First-principles data

[PBE0] orthorhombic Ga6Ca5O14 (Cmc21, No. 36): mean atomic volume = 13.6 Å3/atom
[PBE0] BaLu2O4 (Cmcm): mean atomic volume = 15.1 Å3/atom
[Boltzmann equation in r2SCAN+rVV10] Mg4Te3S (Pmm2): coherence fraction κ_C/(κ_P + κ_C) at 300 K from r2SCAN BTE calculations = 0.94 %, anisotropy factor κ_lat(max)/κ_lat(min) at T = 300 K from the BTE with the r2SCAN meta-GGA = 1.37, smallest principal value of the lattice thermal conductivity tensor at 300 K from the Boltzmann transport equation with r²SCAN = 6.97 W/mK, mean phonon Γ/ω at 300 K (r2SCAN BTE) = 0.87 %, mean phonon thermal conductivity κ_ph at 300 K calculated using r2SCAN with van der Waals corrections = 7.91 W/mK
[r²SCAN] CoCu3Al6 (P3m1): K_0 = 127 GPa
[r2SCAN+U] Ba2MnSi2O7 (P-421m): K_0 = 88 GPa
[HSE] trigonal Zn7CdO8 (P3m1, No. 156): BTE-calculated κ_latt in the direction of easiest heat flow at 300 K (DFT-HSE06) = 20.08 W/mK
[Ziman's formula (on r2SCAN's electron-phonon coupling, with PBEsol's spin-orbit correction)] hexagonal Bi2NiZr6 (P-62m, No. 189): phonon-limited TCR at 300 K (r2SCAN, including any SOC correction) = 0.355 % per K
[r²SCAN] triclinic Al2Zn3Ag4 (001) surface (P-1, No. 2): WF = 4.51 eV
[HSE] monoclinic MoCu2O5 (C2/m, No. 12), temperature: 300 (remark: without scattering by spins): BTE-calculated κ_latt in the direction of easiest heat flow at 300 K (DFT-HSE06) = 2.74 W/mK, average isotopically pure lattice thermal conductivity at 300 K (BTE, HSE06) = 1.60 W/mK, phonon thermal conductivity along a at 300 K from the BTE with HSE06 force constants = 1.74 W/mK, BTE-calculated LTC along the b axis at 300 K using HSE06 = 1.17 W/mK, lattice thermal conductivity along the c axis at 300 K (BTE, HSE06) = 1.00 W/mK
[r2SCAN+rVV10] HfTaFe4 (P-3m1): maximum atomic magnetic moment μ_max = 2.55 μB, magnetization = 1.10 T, unsigned degree of spin polarisation at E_F = 32 %, energetic preference for ferromagnetism over the lowest-lying alternative ordering = 19 meV per magnetic atom
[HSE] tetragonal Nb5Sr3O15 (P4/mbm, No. 127): theoretical VBM–CBM gap = 0.00 eV
[r2SCAN+rVV10] tetragonal BeCd4Se5 (I-4, No. 82): mean atomic volume = 25.6 Å3/atom
[r2SCAN+rVV10] tetragonal Ga4GeSb2Se (I-4, No. 82): net magnetization = 0.00 μB/atom
[the bands' velocities (r2SCAN, with PBEsol's spin-orbit correction)] monoclinic Sc5Te8 (C2/m, No. 12): bare plasma frequency from the r2SCAN functional, after any correction for spin-orbit effects = 1.88 eV
[r²SCAN] chalcopyrite ZnGeAs2 (I-42d): r2SCAN phonon thermal conductivity in the a direction at 300 K from Boltzmann transport theory = 19.30 W/mK, component of the lattice thermal conductivity tensor along b at 300 K (DFT-r2SCAN, BTE) = 19.30 W/mK, phonon thermal conductivity along the c axis at 300 K from r2SCAN Boltzmann transport calculations = 20.18 W/mK, phonon mean-free-path at a normalised accumulated thermal conductivity of 0.5 at 300 K (Peierls–Boltzmann equation, r²SCAN) = 209.9 nm, direction-averaged phonon thermal conductivity of the isotopically pure crystal at 300 K from the Boltzmann transport equation with r2SCAN = 20.21 W/mK, 4ph scattering rate Γ_4ph normalised by the total rate for heat-carrying modes at 300 K (BTE with r2SCAN force constants) = 8.5 % [measured: thermal conductivity = 0.11 W/(cm K) (300 K), thermal conductivity = 0.114 W/(cm K) (chalcopyrite)]
[HSE06+D3] orthorhombic SnAsSe (Pnna, No. 52): mean atomic volume = 27.1 Å3/atom
[the Boltzmann equation for a metal (on r2SCAN's electron-phonon coupling, with PBEsol's spin-orbit correction)] monoclinic ThY4N5 (C2/m, No. 12), spin-orbit: if heavy: phonon-limited electrical resistivity at 300 K = 19.88 μΩ cm, minimum over directions of the phonon-limited resistivity ρ at 300 K (r2SCAN, with SOC correction if any) = 18.78 μΩ cm, maximum-to-minimum directional resistivity ratio from r2SCAN with any spin-orbit coupling correction = 1.13, electron MFP at 300 K (r²SCAN, incl. SOC correction if any) = 12.6 nm, Drude relaxation time at 300 K (r2SCAN, with any spin-orbit correction) = 15.5 fs, ρ(300 K) for 8 nm × 8 nm wire (r2SCAN, SOC-corrected where applicable) = 48.2 μΩ cm
[r2SCAN+U] triclinic V4Mn3Cs3O16 (P-1, No. 2) (remark: without scattering by spins): κ_L along a at 300 K (BTE, r2SCAN+U) = 1.09 W/mK, r2SCAN+U phonon thermal conductivity in the b direction at 300 K from the Boltzmann transport equation = 1.08 W/mK, κ_ph ∥ c (300 K, BTE, r2SCAN with Hubbard U) = 0.40 W/mK, largest principal value of the r2SCAN+U BTE lattice thermal conductivity tensor at 300 K = 1.28 W/mK, κ_l,avg (300 K, isotopically pure, BTE, r²SCAN+U) = 0.87 W/mK
[r²SCAN] Ba2Cu6P5 (I4/mmm): minimum over directions of the phonon-limited resistivity ρ at 300 K (r2SCAN, with SOC correction if any) = 20.24 μΩ cm
[r²SCAN] tetragonal LaC2 (I4/mmm): formation energy per atom = -0.32 eV per atom [measured: formation enthalpy = -17 kcal/mol (298 K)]
[r²SCAN] orthorhombic ScAsO3 (Pnma, No. 62): mean atomic volume = 11.9 Å3/atom
[r²SCAN] orthorhombic Cd4Te3Se (100) surface (Pmm2, No. 25): surface energy σ = 0.28 J/m2
[r2SCAN+rVV10] DySF (P4/nmm): K_0 = 123 GPa
[r2SCAN+rVV10] InAlO3 (P63/mmc), (10-12) surface: surface energy σ = 1.69 J/m2
[r2SCAN+rVV10] AlSe (R3m): r2SCAN phonon thermal conductivity in the a direction at 300 K from Boltzmann transport theory = 35.03 W/mK, component of the lattice thermal conductivity tensor along b at 300 K (DFT-r2SCAN, BTE) = 35.03 W/mK, phonon thermal conductivity along the c axis at 300 K from r2SCAN Boltzmann transport calculations = 1.92 W/mK, phonon mean-free-path at a normalised accumulated thermal conductivity of 0.5 at 300 K (Peierls–Boltzmann equation, r²SCAN) = 97.1 nm, direction-averaged phonon thermal conductivity of the isotopically pure crystal at 300 K from the Boltzmann transport equation with r2SCAN = 27.33 W/mK, 4ph scattering rate Γ_4ph normalised by the total rate for heat-carrying modes at 300 K (BTE with r2SCAN force constants) = 10.1 %
[a fit to the RPA's screening (on r2SCAN's bands)] sinnerite (Cu6As4S9): range-separation parameter μ = 1.26 Å⁻¹
[r²SCAN] orthorhombic MnCrTi (Amm2, No. 38): mean atomic volume = 13.7 Å3/atom
[r²SCAN] orthorhombic GaCo3Gd3 (Cmcm, No. 63): maximum atomic magnetic moment μ_max = 7.25 μB, magnetization = 1.59 T, unsigned degree of spin polarisation at E_F = 8 %, energetic preference for ferromagnetism over the lowest-lying alternative ordering = -67 meV per magnetic atom
[HSE06, with r2SCAN's spin-orbit correction] monoclinic Ba2P2Se6 (P21/c, No. 14): theoretical absorber energy bandgap (E_g) in the photodiode = 3.15 eV
[HSE] trigonal Cu2BaGeS4 (P3121, No. 152): theoretical VBM–CBM gap = 2.39 eV [measured: band gap = 2.47 eV (powder)]
[r²SCAN] orthorhombic TcTiB2 (210) surface (Pnma, No. 62): surface energy σ = 2.83 J/m2
[r2SCAN+rVV10] stannite GaZn2CuSe4: density = 5.48 g cm⁻³, formation energy ΔE_cp relative to the most competing phases = 4 meV per atom, cohesive energy per atom = 3.36 eV per atom